Simulation summary

PBEsol run on AlCuPt2 in Pmmm, no. 47 finished: volume = 14 Å³ per atom
r²SCAN+SOC run on MgZnGeS4 in I-4, -2.4% uniaxial strain along [110] finished: volume = 22 Å³ per atom
LDA run on CsTiO6I in P312, -2% biaxial strain in the (0001) plane finished: computed band gap = 2.1 eV
OFR2 run on B2CRh2Y in Fmmm, no. 69 finished: computed band gap = 0.0 eV
HSE06 run on HgMg3S4 in Cmmm, no. 65, +5.4% shear, axes [100] and [010] finished: mean distance to the nearest neighbour = 2.614 Å, shortest distance from Mg to its first shell of neighbours = 2.586 Å, longest distance from Mg to its first shell of neighbours = 2.675 Å
MACE-MPA-0+D3(BJ) (machine-learned potential) run on O6SrTeZn2 in R-3, no. 148 finished: lowest optical phonon at the zone centre (negative if imaginary) = 100.5 cm⁻¹
PBEsol run on MgS2 in R-3m, no. 166 (remark: doubtful: it relaxed to a cell whose proportions differ from the given one's by over 8%) finished: highest zone-centre vibration of the computed cell = 508.9 cm⁻¹
PET-OMat-S+D3(BJ) (machine-learned potential) run on Cd3Te4Zn in Amm2, no. 38, +3% strain applied along the [100] axis finished: volume = 33 Å³ per atom
LDA run on NiS2SeSn in C2/m, no. 12 finished: hole mass (harmonic mean over directions) = 1.165 m_e
HSE06 run on NiO4W in P2/c, no. 13, under biaxial strain of -2% in the (001) plane (remark: not the ground state) finished: lattice constant a = 4.522 Å, lattice constant b = 5.558 Å, lattice constant c = 4.978 Å, density = 8.135 g/cm³, mean distance to the nearest neighbour = 1.864 Å, shortest distance from W to its first shell of neighbours = 1.784 Å [experiment: NiO4W (P2/c): a = 4.6, b = 5.666, c = 4.912 Å (powder X-ray diffraction, on the paper's own axes)]
PBEsol+DMFT run on HfTi2SiC4 in P3m1, -0.8% biaxial strain in the (0001) plane finished: computed band gap = 0.7 eV
HSE03+SOC run on SrY3Zn2 in P4/mmm, no. 123, constrained to the SrCa3Zn2 lattice finished: density of states within about 0.2 eV of the Fermi level = 1.108 states/eV per atom
r2SCAN run on Mg2CdZnS4 in P-4m2 finished: density = 3.270 g/cm³, mean distance to the nearest neighbour = 2.425 Å, lattice constant a = 3.987 Å, lattice constant c = 11.33 Å, mean distance from the S site to its 4 nearest neighbours = 2.447 Å
PBEsol run on In4MgO8Zn in F-43m, no. 216, -1.5% strain applied along the [111] axis finished: energy relative to the unstrained cell = 1.634 meV/atom, uniaxial stress, positive in tension = -2.710 GPa
HSE06 run on Ge6PbSi2Sn7 in Pm, no. 6 finished: computed band gap = 0.0 eV
r2SCAN run on tetragonal IrV finished: density of states within about 0.2 eV of the Fermi level = 1.032 states/eV per atom, mean Fermi velocity = 4.577 10⁵ m/s
vdW-DF2 run on Mg4SSe3 in Pm-3m, no. 221, -1% strain applied along the [001] axis finished: computed band gap = 1.8 eV
r2SCAN run on AlIn2N3 in P3m1, no. 156 finished: lattice constant a = 3.381 Å, lattice constant c = 8.388 Å, density = 5.973 g/cm³, mean distance to the nearest neighbour = 2.017 Å, shortest distance from In to its first shell of neighbours = 2.120 Å, longest distance from In to its first shell of neighbours = 2.189 Å
PET-OMat-S (machine-learned potential) run on Mg3BN3 in P4/mmm, +2.4% uniaxial strain along [110] finished: energy relative to the unstrained cell = 2.092 meV/atom, uniaxial stress, positive in tension = 2.530 GPa
LDA run on GeLi2MgSSe3 in P1, no. 1 finished: formation energy = -1.0 eV per atom
PBEsol run on In2Ga4PAs5 in P3m1 finished: volume = 24 Å³ per atom
HISS run on Ba8Ni3Pt in R-3m, no. 166 finished: computed band gap = 0.0 eV
HSE06 run on sinoite (N2OSi2), -1% strain applied along the [001] axis finished: computed smallest direct gap = 6.635 eV
PBEsol run on La2PdZnAs2O2 in P-4m2, +2.4% biaxial strain in the (110) plane, other dimensions held finished: lowest optical phonon at the zone centre (negative if imaginary) = 44.78 cm⁻¹